crystal; space group; system; observed; functional; remark; result
N1 W1; #194; -; -; MS2; -; mean density of states in a window of roughly ±0.2 eV centred on E_F 0.508 states/eV per atom
Ca1 Co1 Sn2; #129; under 6 GPa; -; WC; -; mean density of states in a window of roughly ±0.2 eV centred on E_F 0.734 states/eV per atom
α-V2O5; -; -; volume 12.91 Å³/atom (diffraction); rev-vdW-DF2; -; V/N 12.7 Å3/atom
As1 Ba1 K1; #189; -; -; SevenNet-0 (machine-learned potential); -; "Hill-averaged shear modulus G_H 9.34 GPa; polycrystalline Young's modulus (Hill) 24.71 GPa; elastic stiffness coefficient c11 33.25 GPa; elastic stiffness coefficient c12 18.70 GPa; elastic stiffness coefficient c13 13.84 GPa; elastic stiffness coefficient c33 51.31 GPa"
C17H22B10; P-1; -; a = 6.971, b = 11.76, c = 12.98 Å (single crystal, 293 K, single-crystal X-ray diffraction, on the paper's own axes); rVV10; -; "lattice constant b 11.65 angstrom; mass per unit volume 1.258 g cm⁻³; average nearest-neighbour interatomic distance 1.171 angstrom; shortest H–neighbor distance in the first coordination shell 1.087 angstrom; longest H–neighbour distance in the first coordination sphere 1.191 angstrom"
Cd1 Cu4 Ge2 S2 Se6 Zn1; #8; -; -; HSE; -; computed band gap E_g 1.08 eV
Cr1 N1; #139; -; Cr1 N1 (phase not stated): ordered moment 2.4 μB (for Cr, 77 K); GGA-PBEsol; -; "mean density of states in a window of roughly ±0.4 eV centred on E_F 0.800 states/eV per atom; largest local spin magnetic moment μ_spin 2.069 μ_B"
Tl3NbO4; I-42m; -; -; SevenNet-l3i5 (machine-learned potential); -; softest optical mode frequency at q = 0 (negative if unstable) -57.16 cm^-1
Co1 Ni1 Ru1 Si6; #44; -; -; r2SCAN+rVV10; doubtful: it includes the strain energy of another functional's geometry; E_f -0.38 eV/atom
Al4 In1 N5; #44; -; -; r²SCAN; -; incompressibility 195 GPa
CAuClSe; Cmcm; -0.5% biaxial strain in the (010) plane; -; r2SCAN+D3(BJ); doubtful; average electron effective mass 0.89 m0
La1 O3 Ti1; #74; in the LaGaO3 lattice; -; PBEsol+DMFT; -; "largest screened d-shell local moment in the paramagnetic phase 0.328 μ_B; maximum instantaneous local moment of a d shell 1.345 μ_B; m*/m_band 1.562"
Al1 Mn3 Ta2; #123; -; -; vdW-DF-C09; doubtful: it includes the strain energy of another functional's geometry; E_f -0.11 eV/atom
trigonal Se; #152; -; -; HSE06+BSE; -; 50th-percentile optical transition energy 3.637 eV
Li4 S4 Zr1; #121; -; -; PET-OMAD-S (machine-learned potential); -; E_f -1.33 eV/atom
Cd1 Hg3 Se5 Zn1; #44; -; -; r²SCAN; -; "unit-cell parameter a 4.279 angstrom; lattice constant b 4.280 angstrom; cell parameter along the c axis 30.60 angstrom; mass per unit volume 6.962 g cm⁻³; average nearest-neighbour interatomic distance 2.611 angstrom"
Cu3 Hf2 Ti2; #156; -; -; PET-MAD-S 1.6 (machine-learned potential); -; V/N 15.8 Å3/atom
Ag1 Cu6 In1; #187; -; -; GGA-PBEsol; -; V/N 13.2 Å3/atom
Al2 Co3 W1; #123; -; -; MACE-MPA-0 (machine-learned potential); -; V/N 12.0 Å3/atom
Al1 O4 Pt1; #65; -; -; RPA@r2SCAN; -; total energy with respect to the I41md-ordered phase 19.05 meV atom⁻¹
Cd4 O8 Si1 Sn1; #10; -; -; DFT-LDA; doubtful: it includes the strain energy of another functional's geometry; E_f -1.76 eV/atom
Ba3 O4 Zn1; #167; -; -; AM05; -; E_f -2.41 eV/atom
Co3 Ni1 Si8; #65; -2.4% equibiaxial strain in (001), other strain components zero; -; TPSS; -; mean density of states in a window of roughly ±0.4 eV centred on E_F 0.260 states/eV per atom
Hf3ZrS8; P2/m; -; -; r2SCAN+D3(BJ); -; V/N 22.8 Å3/atom